Calculated properties

Within GGA-PBEsol, the (010) surface of TiVO4 in Cmmm (6.5 Å film) is found to have a work function of 5.17 eV.
Within r²SCAN, the (100) D022 VAl3 surface (thickness t = 3.8 Å) is found to have a calculated Eg of 0.00 eV.
A neutral V vacancy in ScVSi2S2 in P4mm (24-atom cell, from the pure elements) was studied in GGA-PBE, where its formation energy equals 2.03 eV.
Within r²SCAN+rVV10, In4TeSSe2 in Cm is found to have a harmonic mean of the directional hole effective masses of 0.179 m0.
Within GGA-PBE, 1T-CrTe2 in P-3m1 is found to have a net magnetic moment μ of 0.82 μB/atom. In experiments on CrTe2 (P-3m1), the saturation moment per atom is 0.5667 μB.
An indium-for-zinc substitution (InZn) (site 2 of 2) in ordered Cd0.4Zn0.6O in I-4m2 (In doping level: 6.67%) was studied in GGA-PBEsol, where its lattice parameter a equals 3.352 Å, its lattice parameter c equals 24.11 Å, its ⟨d⟩ from the doped site to its 4 NNs equals 2.070 Å and its ΔV_atom/V_atom equals 1.441 %.
Within DFT-LDA, the (111) NaTl-type LiZn surface in Fd-3m (thickness t = 7.0 Å) (remark: doubtful: it includes the strain energy of another functional's geometry) is found to have a specific surface energy of 0.99 J m⁻².
Within DFT-LDA, rhombohedral LiNbO3 in R3c is found to have a calculated largest Eg near the Fermi energy of 3.478 eV and a calculated E_LUMO − E_HOMO of 3.478 eV. As measured, it has a band gap of 4.19 eV (ultraviolet reflectivity).
Within rev-vdW-DF2, a sheet of ordered W0.5Mo0.5O3 in Amm2 (2-layer-thick film) is found to have a mean nearest-neighbour distance of 1.811 Å, a thickness t measured between outermost atomic centres of 13.63 Å and a mean interlayer distance of 7.247 Å.
Within GGA-PBE, InGaPAs in C222 (-2.4% biaxial strain in the (110) plane, indexed on the ordered cell) is found to have a lattice parameter a of 5.696 Å, a cell length b of 5.969 Å and a lattice parameter c of 11.46 Å.
Within AM05, InGa2Al2Sb2As3 in Cm (remark: doubtful: it includes the strain energy of another functional's geometry) is found to have an energy of mixing ΔE_mix (reference states: InGa2Al2Sb5 and InGa2Al2As5, both in space group Cm) of 14.42 meV atom⁻¹.
the (11-20) Li2Si surface in R-3m (thickness t = 4.3 Å) was studied in GGA-PBEsol, where its work function equals 3.09 eV.
Ca4SiIBr3 in P-43m was studied in PET-OMAD-S (machine-learned potential) (remark: doubtful: the cell and its end members may not have kept one structure), where its energy of mixing ΔE_mix (reference states: Ca4SiBr4 and Ca4SiI4, both in space group P-43m) equals 36.21 meV atom⁻¹.
YInScAlO6 in R3 was studied in MACE-MPA-0 (machine-learned potential), where its Debye characteristic temperature from elastic data equals 558.6 K.
Within r²SCAN, TaSi in P63/mmc is found to have a calculated Eg of 0.00 eV.
Within GGA-PBEsol, Sn3STe2 in P-3m1 is found to have a lattice parameter a of 4.320 Å and a lattice parameter c of 10.49 Å.